{"compound": "rock-salt lanthanum monosulphide", "system": "ε_biax = +2% in the (001) plane", "method": "PBE", "volumetric mass density [g/cm3]": 5.400, "mean distance to the closest neighbouring atom [Å]": 2.925, "smallest first-neighbour distance of lanthanum [Å]": 2.925, "d_max from La to its first coordination shell [Å]": 2.998, "strain component in the direction normal to (001) [%]": -0.472, "lab value": "unstrained LaS (cubic, Fm-3m): density 5.75 g/cm³"}
{"compound": "CoCu", "space_group": "P-3m1, #164", "method": "PBE", "density of states N(E) averaged over approximately EF ± 0.2 eV [states/eV per atom]": 0.554, "⟨vF⟩ [10⁵ m/s]": 4.726, "spin polarisation near the Fermi level [%]": -43.48, "maximum site-projected spin moment [μ_B]": 1.633, "orientationally averaged unscreened plasma frequency [eV]": 6.421, "in-plane Drude plasma frequency [eV]": 6.695}
{"compound": "Sb2Ga3N5", "space_group": "R3m", "method": "LDA", "mean atomic volume [Å^3/atom]": 13}
{"compound": "cubic potassium hexabromostannate(IV)", "method": "AM05", "remark": "doubtful", "hole eff. mass (directional harmonic avg.) [m_0]": 1.111}
{"compound": "NaCl-type lanthanum monoarsenide", "system": "at 1 GPa", "method": "r²SCAN", "mean atomic volume [Å^3/atom]": 29, "lab value": "LaAs (Fm-3m) at ambient pressure: volume 28.72 Å³/atom (diffraction)"}
{"compound": "HfMoN2", "space_group": "P-6m2, #187", "method": "PBE", "density of states N(E) averaged over approximately EF ± 0.2 eV [states/eV per atom]": 0.273, "⟨vF⟩ [10⁵ m/s]": 2.194}
{"compound": "Sr2PdAu3Ge4", "space_group": "I212121, #24", "method": "LAK", "remark": "doubtful: it includes the strain energy of another functional's geometry", "ΔE relative to the C222 configuration [meV per atom]": 0.671}
{"compound": "Ge9Si", "space_group": "R3m, #160", "system": "[1-100], [0001] shear strain component = +1.5%", "method": "Tersoff (force field)", "energy relative to the unstrained structure [meV per atom]": 0.789, "shearing stress [GPa]": 0.773}
{"compound": "HfSnS4", "space_group": "I-4, #82", "method": "MACE-MPA-0 (machine-learned potential)", "lowest zone-centre optic mode frequency (negative when imaginary) [1/cm]": 59.43}
{"compound": "SnSi2", "space_group": "P-3m1, #164", "system": "lattice parameters set to GeSi2 values", "method": "PBE", "incompressibility [GPa]": 121}
{"compound": "WTi2ReS8", "space_group": "P-6m2", "method": "PBE+rVV10L", "remark": "doubtful: it includes the strain energy of another functional's geometry", "formation energy from the elements [eV per atom]": -0.9}
{"compound": "FeTeS", "space_group": "P21/c", "method": "PBE", "mean atomic volume [Å^3/atom]": 17}
{"compound": "TeSnO4", "space_group": "Cmmm", "method": "SevenNet-0 (machine-learned potential)", "Hill shear modulus [GPa]": 58.30, "Young's modulus (Voigt–Reuss–Hill average) [GPa]": 155.4}
{"compound": "Sn3CdO4", "space_group": "P4mm, #99", "method": "PBE0@PBE", "computed electronic band gap [eV]": 1.8}
{"compound": "Hf2Ti2AlN3", "space_group": "P-3m1", "system": "+1.5% biaxial strain in the (0001) plane, other dimensions held", "method": "PW91", "density of states N(E) averaged over approximately EF ± 0.4 eV [states/eV per atom]": 0.315}
{"compound": "Nb4CoP", "space_group": "P4/mcc, #124", "method": "PBE", "mean atomic volume [Å^3/atom]": 16, "lab value": "volume 15.58 Å³/atom (diffraction)"}
{"compound": "InBN2", "space_group": "P3m1", "method": "GW (G0W0 from PBE)", "computed min. direct gap [eV]": 1.564}
{"compound": "Sn4S3Se5", "space_group": "Cm, #8", "system": "(100) biaxial strain, ε∥ = +2%, ε⊥ = 0", "method": "PBEsol+D3(BJ)", "remark": "doubtful", "average electron effective mass [m_0]": 0.30}
{"compound": "MgZnSi2O6", "space_group": "C2/c, #15", "system": "[100], [010] shear strain component = +1.5%", "method": "MACE-MPA-0+D3(BJ) (machine-learned potential)", "energy relative to the unstrained structure [meV per atom]": 0.484, "shearing stress [GPa]": 0.932}
{"compound": "Ga2PAs", "space_group": "Ima2, #46", "method": "PET-OMAD-S (machine-learned potential)", "mean atomic volume [Å^3/atom]": 21}
{"compound": "Li2RhGaO4", "space_group": "P-3m1, #164", "method": "MACE-MPA-0 (machine-learned potential)", "remark": "without LO-TO splitting", "top zone-centre optical mode [1/cm]": 818}
{"compound": "tungsten diphosphide", "space_group": "C2/m, #12", "system": "[010], [001] shear strain component = +2.25%", "method": "PET-OMat-S (machine-learned potential)", "energy relative to the unstrained structure [meV per atom]": 1.777, "shearing stress [GPa]": 1.807}
{"compound": "In4BP5", "space_group": "Cm, #8", "system": "(001) biaxial strain, ε∥ = +2%, ε⊥ = 0", "method": "PBE", "average electron effective mass [m_0]": 0.27}
{"compound": "NaH2N", "space_group": "P42/ncm", "method": "optB88-vdW", "formation energy from the elements [eV per atom]": -0.5, "lab value": "NaH2N (Fddd): formation enthalpy -123.8 kJ/mol (298.15 K)"}
{"compound": "HfMn2", "space_group": "P63/mmc", "system": "+1% biaxial strain in the (11-20) plane", "method": "PET-MAD-S 1.6 (machine-learned potential)", "energy relative to the unstrained structure [meV per atom]": 1.410, "average in-plane normal stress (+ tensile, − compressive) [GPa]": 1.792}
{"compound": "6H-ZnSe", "space_group": "P63mc", "system": "-1.5% uniaxial strain along [1-100]", "method": "r²SCAN", "hole eff. mass (directional harmonic avg.) [m_0]": 0.320, "lab value": "unstrained ZnSe (zincblende, F-43m): hole mass 0.6 m_e (300 K)"}
{"compound": "ZrTaNbN3", "space_group": "Imm2, #44", "system": "+0.5% strain applied along the [100] axis", "method": "PBE", "a-axis lattice constant [Å]": 3.159, "lattice constant b [Å]": 4.471, "unit-cell edge length c [Å]": 9.558, "volumetric mass density [g/cm3]": 10.02, "mean distance to the closest neighbouring atom [Å]": 2.213, "smallest first-neighbour distance of niobium [Å]": 2.236}
{"compound": "ZnPbSi", "space_group": "P63/mmc, #194", "method": "r²SCAN", "mean atomic volume [Å^3/atom]": 22}
{"compound": "tetragonal BaTiO3", "space_group": "P4mm", "system": "at 7.5 GPa", "method": "PET-OMat-S (machine-learned potential)", "mean atomic volume [Å^3/atom]": 13, "lab value": "BaTiO3 (P4mm) at ambient pressure: volume 12.85 Å³/atom (diffraction)"}
{"compound": "lithium calcium germanate", "space_group": "I-42m, #121", "system": "ε_biax = -1% in the (001) plane", "method": "r2SCAN+rVV10", "hole eff. mass (directional harmonic avg.) [m_0]": 2.463, "energy relative to the unstrained structure [meV per atom]": 1.360, "average in-plane normal stress (+ tensile, − compressive) [GPa]": -2.032}
{"compound": "CaLaRu2O6", "space_group": "Fm-3m, #225", "method": "BLYP", "density of states N(E) averaged over approximately EF ± 0.2 eV [states/eV per atom]": 0.649, "spin polarisation near the Fermi level [%]": -33.58, "maximum site-projected spin moment [μ_B]": 0.807}
{"compound": "Mg14SnSb", "space_group": "Amm2, #38", "system": "(001) biaxial strain, ε∥ = +2.4%, ε⊥ = 0", "method": "PET-MAD-S 1.6 (machine-learned potential)", "energy relative to the unstrained structure [meV per atom]": 7.605, "average in-plane normal stress (+ tensile, − compressive) [GPa]": 2.117}